Simulation summary

SCAN predicts that ordered Hf<sub>0.25</sub>Zr<sub>0.5</sub>Ti<sub>0.25</sub>N [C2/m, no. 12] (remark: doubtful: it includes the strain energy of another functional's geometry) has an enthalpy of formation of -1.97 eV/atom.

PET-OMAD-S (machine-learned potential) predicts that ordered HgTe<sub>0.25</sub>Se<sub>0.75</sub> [P-43m, no. 215] has an enthalpy of formation of -0.18 eV/atom.

PET-MAD-S 1.6 (machine-learned potential) gives PbGeSe<sub>3</sub> [R3m, no. 160] (remark: doubtful: it includes the strain energy of another functional's geometry) an enthalpy of formation of -0.24 eV/atom.

AM05 gives Ni<sub>3</sub>InBi [P-6m2, no. 187] (remark: doubtful: it includes the strain energy of another functional's geometry) an enthalpy of formation of 0.07 eV/atom.

DFT (PBEsol) predicts that Co<sub>2</sub>PtNiSi<sub>4</sub> [Pm, no. 6] has an enthalpy of formation of -0.67 eV/atom.

PBE+U predicts that MnVP<sub>2</sub>O<sub>8</sub> [P2<sub>1</sub>/m, no. 11] has an enthalpy of formation of -2.57 eV/atom.

optB88-vdW predicts that GeBi<sub>3</sub>SbSe<sub>7</sub> [P3m1, no. 156] (remark: doubtful: it includes the strain energy of another functional's geometry) has an enthalpy of formation of -0.34 eV/atom.

WC gives yttrium tantalate [P-4m2, no. 115] (remark: doubtful: it includes the strain energy of another functional's geometry) an enthalpy of formation of -3.14 eV/atom. As measured, YTaO4 (M' monoclinic, P2/c) has a formation enthalpy of -2067 kJ/mol (powder, 298 K, oxide melt solution calorimetry with literature oxide enthalpies).

DFT-LDA gives Sn<sub>3</sub>Ge<sub>3</sub>SeS<sub>2</sub>Te<sub>3</sub> [Cm, no. 8] (remark: doubtful: it includes the strain energy of another functional's geometry) an enthalpy of formation of -0.22 eV/atom.

PET-OMat-S (machine-learned potential) predicts that Au<sub>10</sub>InBi [C2, no. 5] has an enthalpy of formation of -0.04 eV/atom.

DFT (PBEsol) gives ScYN<sub>2</sub> [C2/m, no. 12] (remark: doubtful: it includes the strain energy of another functional's geometry) an enthalpy of formation of -1.91 eV/atom.

DFT-LDA predicts that SiGe<sub>2</sub> [P-3m1, no. 164] has an enthalpy of formation of 0.01 eV/atom.

DFT-LDA predicts that PtNi<sub>3</sub>GeSi<sub>3</sub> [Pm, no. 6] (remark: doubtful: it includes the strain energy of another functional's geometry) has an enthalpy of formation of -0.56 eV/atom.

PET-OMAD-S (machine-learned potential) gives ordered PbS<sub>0.25</sub>Se<sub>0.25</sub>Te<sub>0.5</sub> [Pm, no. 6] an enthalpy of formation of -0.38 eV/atom.

DFT (PBEsol) predicts that SnPtSSe3 [P3m1] (remark: doubtful: it includes the strain energy of another functional's geometry) has an enthalpy of formation of -0.39 eV/atom.

SevenNet-l3i5 (machine-learned potential) predicts that LiSbSeTe [P3m1, no. 156] has an enthalpy of formation of -0.53 eV/atom.

r2SCAN meta-GGA gives Ag<sub>5</sub>In<sub>3</sub>Sb<sub>4</sub> [Pmm2, no. 25] (remark: doubtful: it includes the strain energy of another functional's geometry) an enthalpy of formation of 0.09 eV/atom.

DFT (PBEsol) gives PbMoO<sub>3</sub>Se [Amm2, no. 38] an enthalpy of formation of -1.26 eV/atom.

r2SCAN meta-GGA predicts that Fe<sub>2</sub>Ni [P-3m1, no. 164] (remark: doubtful: it includes the strain energy of another functional's geometry) has an enthalpy of formation of 0.04 eV/atom.

DFT (PBE) gives La<sub>4</sub>AgGaO<sub>8</sub> [C2/m, no. 12] (remark: doubtful: it includes the strain energy of another functional's geometry) an enthalpy of formation of -2.67 eV/atom.

DFT-LDA predicts that ZrHf<sub>2</sub>IrSi<sub>4</sub> [Pm, no. 6] (remark: doubtful: it includes the strain energy of another functional's geometry) has an enthalpy of formation of -0.71 eV/atom.

DFT (PBE) gives Li<sub>3</sub>Ag<sub>3</sub>PAs [P3m1, no. 156] an enthalpy of formation of -0.33 eV/atom.

PBE+U gives Y<sub>2</sub>MnAsO<sub>7</sub> [Imma, no. 74] an enthalpy of formation of -2.90 eV/atom.

PET-OMat-S (machine-learned potential) predicts that NbSSe [P-3m1, no. 164] (remark: doubtful: it includes the strain energy of another functional's geometry) has an enthalpy of formation of -0.90 eV/atom.

revPBE gives PtCoGeSi [Pmn2<sub>1</sub>, no. 31] (remark: doubtful: it includes the strain energy of another functional's geometry) an enthalpy of formation of -0.33 eV/atom.

MACE-MPA-0 (machine-learned potential) gives Ga<sub>3</sub>ScO<sub>6</sub> [R3, no. 146] an enthalpy of formation of -2.38 eV/atom.

r2SCAN meta-GGA predicts that CoPt4Pd3Si8 [Pm] has an enthalpy of formation of -0.59 eV/atom.

MACE-MPA-0 (machine-learned potential) gives ordered Zr<sub>0.5</sub>Hf<sub>0.5</sub>GeSi [C2, no. 5] an enthalpy of formation of -0.47 eV/atom.

r2SCAN meta-GGA gives W<sub>4</sub>FeNiB<sub>4</sub> [C2/m, no. 12] (remark: doubtful: it includes the strain energy of another functional's geometry) an enthalpy of formation of -0.39 eV/atom.

MACE-MPA-0 (machine-learned potential) gives LaCu<sub>2</sub>PS<sub>2</sub> [I4/mmm, no. 139] an enthalpy of formation of -0.49 eV/atom.

r2SCAN meta-GGA predicts that HfTiVN3 [P-3m1] has an enthalpy of formation of -1.67 eV/atom.

PET-OMAD-S (machine-learned potential) predicts that InScNAs [P3m1, no. 156] has an enthalpy of formation of -0.62 eV/atom.